optB88-vdW gives the (11-20) surface of ordered In0.4Al0.6P [R3m, No. 160] (6.0 Å thin film) an IP of 5.68 eV.
r²SCAN+SOC gives Se_Br (site 1 of 2) in Sc4BBr3Cl2 [P-1, No. 2] (1 in every 9 substituted) (remark: doubtful: it includes the strain energy of another functional's geometry) a substitutional energy of 0.13 eV.
r²SCAN gives v_Ba^0 in NaBa4CuC2O10 [I-42m, No. 121] (36-atom simulation cell) a total spin moment m_s of the cell of 2 μ_B and a largest atomic spin magnetic moment of 0.496 μ_B.
r²SCAN+rVV10 gives a neutral Zn vacancy (site 2 of 4) in YPd4Zn8 [C2/m] (26-atom cell) a mean density of states in a window of roughly ±0.4 eV centred on E_F of 0.412 states/eV per atom.
r²SCAN gives P_Se in a sheet of Ta2BSe2 (1 in every 14 substituted) (remark: doubtful) a work function φ of 5.25 eV.
r²SCAN gives As_Si in Mn5Si3-type Zr5Si3 [P63/mcm, No. 193] (1 in every 12 substituted) a substitutional energy of -0.74 eV.
M06 gives Au substituting for Cu in Cu2ZnSiS4 [Pmn21] (25% Au) a theoretical largest gap near E_F of 3.372 eV and a theoretical electronic gap between occupied and empty levels of 3.372 eV. As measured, undoped Cu2ZnSiS4 (orthorhombic, wurtzite-derived, Pmn21) has a band gap of 3.25 eV.
MVS gives the (100) surface of Sn2HgS3 [I4/mmm] (7.9 Å film) an IP of 5.18 eV.
WC gives Zn_V in B2 VRu [Pm-3m, No. 221] (1 in every 16 substituted) (remark: doubtful: it includes the strain energy of another functional's geometry) a substitutional energy of -0.94 eV.
SevenNet-l3i5 (machine-learned potential) predicts that MgSnPb3Se5 [Cm] has a Hill shear modulus of 21.93 GPa, a Hill-averaged Young's modulus of 56.70 GPa, a highest Γ-point phonon frequency of the simulation cell of 187.2 cm⁻¹, an energy of mixing ΔE_mix (reference states: MgPb4Se5 and MgSn4Se5, both in space group C2/m) of -0.883 meV/atom, a Poisson's ratio (Voigt–Reuss–Hill average) of 0.293 and a polycrystalline longitudinal sound velocity of 3.292 km/s.
MGGAC gives Mg2HfTiN4 [P2/m] a theoretical largest gap near E_F of 1.152 eV and a theoretical electronic gap between occupied and empty levels of 1.152 eV.
HSE06 predicts that a neutral O interstitial in Rh3Pt [I4/mmm] (32-atom cell, Pt-rich) (remark: doubtful: it includes the strain energy of another functional's geometry) has an E_form of 1.12 eV.
r²SCAN predicts that YbPb [P4/mmm] (remark: doubtful) has a mean density of states in a window of roughly ±0.2 eV centred on E_F of 1.105 states/eV per atom and a mean magnitude of the group velocity on the Fermi surface of 3.614 10⁵ m/s.
HSE06+D3(BJ) predicts that v_In^0 (site 2 of 2) in InSbSTe2 [P1, No. 1] (30-atom supercell, referenced to the pure elements) (remark: doubtful: it includes the strain energy of another functional's geometry) has an E_form of 2.46 eV.
HSE06 gives the (110) surface of ordered MgIn0.8Al0.2 [P4/mmm, No. 123] (4.5 Å thin film) (remark: doubtful) a mean density of states in a window of roughly ±0.2 eV centred on E_F of 0.429 states/eV per atom.
GGA-PBEsol predicts that the (11-20) surface of LaNbSi3 [P63/mmc, No. 194] (12.4 Å thin film) has a mean density of states in a window of roughly ±0.2 eV centred on E_F of 0.666 states/eV per atom.
HSE06 gives B_P (site 1 of 3) in Ta5NbAs3P3 [P3m1, No. 156] (1 in every 9 substituted) a mean density of states in a window of roughly ±0.4 eV centred on E_F of 0.243 states/eV per atom.
rVV10 predicts that a freestanding sheet of CdSnSCl2 [Cmcm, No. 63] (2L) has an electron affinity χ of 3.41 eV.
HSEsol gives InGaP2 [R-3m] a theoretical largest gap near E_F of 0.586 eV and a theoretical electronic gap between occupied and empty levels of 0.586 eV. As measured, InGaP2 (alloy, F-43m) has a band gap of 1.9 eV (295 K).
BLYP predicts that the (110) surface of zircon-type ScVO4 (12.0 Å thin film) has an IP of 7.34 eV.
PET-OMAD-S (machine-learned potential) predicts that a neutral As vacancy (site 2 of 2) in CdAs2 [Pna21] (24-atom cell, Cd-rich) has an E_form of 1.67 eV.
GGA-PBEsol predicts that Ir_i^0 in Fr3IrF6 [Fm-3m, No. 225] (30-atom simulation cell) has a total spin moment m_s of the cell of 0.997 μ_B.
HSE06 gives the (100) surface of BaAg2Bi2 [P4/nmm, No. 129] (9.9 Å thin film) a theoretical energy band gap of 0.00 eV.
r²SCAN gives the (100) surface of La3Cu2Sn2 [Immm] (8.8 Å film) a total magnetic moment per atom of 0.16 μ_B/atom.
GGA-PBEsol gives the (101) surface of BaZnSe2 [P42/m, No. 84] (4.3 Å thin film) a theoretical minimum direct band gap of 2.178 eV.
GGA-PBEsol predicts that ordered MgHf0.5Zr0.5RhGa [P-4m2, No. 115] has a 193 nm refractive index of 1.308 and an extinction coefficient at 193 nm of 2.021.
r²SCAN gives Al_Zn in antiperovskite Ni3ZnC (1 in every 8 substituted) a mean density of states in a window of roughly ±0.4 eV centred on E_F of 0.644 states/eV per atom.
LDA predicts that CsNaTiO3 [Cmcm, No. 63] has a theoretical largest gap near E_F of 3.414 eV and a theoretical electronic gap between occupied and empty levels of 3.414 eV.
OFR2 gives a neutral Sn-on-Zn antisite (6-fold site) in Zn4SnGeO8 [C2/m] (28-atom cell, from the pure elements) (remark: doubtful: it includes the strain energy of another functional's geometry) an E_form of 2.76 eV.
HSE06 gives Bi_Te (site 2 of 3) in Zn3SeTe2 [Pmm2, No. 25] (1 in every 8 substituted) (remark: doubtful: it includes the strain energy of another functional's geometry) a substitutional energy of 2.24 eV.
HSE06 gives S_Se^0 in ordered W0.25Mo0.75S1.5Se0.5 [Imm2, No. 44] (24-atom supercell, referenced to the pure elements) (remark: doubtful: it includes the strain energy of another functional's geometry) an E_form of -0.37 eV.
HSE06 predicts that the (110) surface of ordered In0.5Al0.5As0.5Sb0.5 [Pmn21, No. 31] (11.2 Å thin film) has an IP of 5.32 eV.